Calculated properties

cubic CaTiO3; optB86b-vdW; energy of formation -3.31 eV/atom; vs expt.: CaTiO3 (Pnma): formation enthalpy -1660 kJ/mol, or -3.4409 eV/atom (298 K)
trirutile-type MgTa2O6; BLYP; static permittivity 37.6; vs expt.: static permittivity 30.5 (powder, microwave dielectric measurement)
Cs2SnP2Se6 (P21/c, #14); BEEF-vdW; volume 36.6 Å³/atom; vs expt.: volume 32.97 Å³/atom (293 K, diffraction)
Li2In2SiSe6 (Cc, #9); HSEsol; computed band gap 2.43 eV; vs expt.: band gap 2.54 eV (powder)
rhombohedral KIO3; r2SCAN+rVV10; volume 17.2 Å³/atom; vs expt.: KIO3 (P1): volume 17.76 Å³/atom (diffraction)
MoF5 (C2/m); r2SCAN meta-GGA; energy of formation -2.68 eV/atom; vs expt.: formation enthalpy -1387.4 kJ/mol (monoclinic, 298 K)
antiferroelectric KCN; PET-MAD (a learned potential that was trained on r2SCAN), at its own relaxed structure and not DFT's; volume 22.8 Å³/atom
Eu3In2P4 (Pnnm, #58); vdW-DF3-opt2; net moment 2.32 μB/atom
Ni3Sn-type LaAl3 (P63/mmc, #194); optB88-vdW; volume 22.5 Å³/atom
NiSO4 (Cmcm); revPBE+D3 (remark: D3 may have made this false); energy of formation -1.04 eV/atom; vs expt.: formation enthalpy -873.2 kJ/mol, or -1.508 eV/atom (orthorhombic, 298 K)
MnPS3 (C2/m, #12); r2SCAN+D3 (remark: D3 may have made this false); energy of formation -0.69 eV/atom
BaCu2GeS4 (P3121); RPBE; volume 23.1 Å³/atom; vs expt.: BaCu2GeS4 (P31): volume 21.65 Å³/atom (diffraction)
rutile SnO2; r2SCAN meta-GGA; energy of formation -1.87 eV/atom; vs expt.: formation enthalpy -2.006 eV/atom (rutile)
chalcopyrite CuInSe2; revPBE; lattice constant a 5.924 Å; lattice constant c 11.921 Å; vs expt.: a = 5.782, c = 11.62 Å (tetragonal)
La3S4 (I-43d); GGA-PBEsol; net moment 0.00 μB/atom
alpha-Na2MoO4; B3LYP; lattice constant a 9.171 Å; vs expt.: a = 9.108 Å (spinel, 298 K)
monoclinic NaNiO2; revPBE+D3, Reuss's bound, as under hydrostatic pressure; bulk modulus 114 GPa; vs expt.: bulk modulus 119.6 GPa (monoclinic Jahn-Teller distorted layered, 290 K, high-pressure neutron powder diffraction)
CsSc(SeO3)2 (Pnma, #62); GGA-PBE; lattice constant a 18.102 Å; lattice constant b 5.683 Å; lattice constant c 7.200 Å; vs expt.: a = 17.48, b = 5.604, c = 6.992 Å (298 K, diffraction, on the paper's own axes)
BaMgF4 (Cmc21, #36); RPBE; bulk modulus 51 GPa; vs expt.: bulk modulus 60.65 GPa (orthorhombic, 293 K, adiabatic, Hill average of measured single-crystal constants, ultrasonic pulse)
Bi2Hg3S2Cl8 (C2/m, #12), on the r2SCAN+rVV10 structure; r2SCANh; computed band gap 4.03 eV; vs expt.: band gap 3.26 eV (optical measurement)
Ca4PrO(BO3)3 (Cm, #8); GGA-PBE; lattice constant a 8.204 Å; lattice constant b 16.160 Å; lattice constant c 3.643 Å; cell angle β 101.40 degrees; vs expt.: a = 8.135, b = 16.067, c = 3.602 Å (295 K, powder XRD, on the paper's own axes)
Hf2SnC MAX phase; B3LYP; lattice constant a 3.371 Å; lattice constant c 14.551 Å; vs expt.: a = 3.321, c = 14.37 Å (211 MAX phase, hexagonal, powder, 300 K, energy-dispersive synchrotron XRD)
zinc blende CuF; GGA-PBE; volume 14.5 Å³/atom
Ce15B8N25 (R-3c, #167); revPBE+D3; lattice constant a 13.977 Å; lattice constant c 20.677 Å; vs expt.: a = 14.5, c = 21.155 Å (diffraction)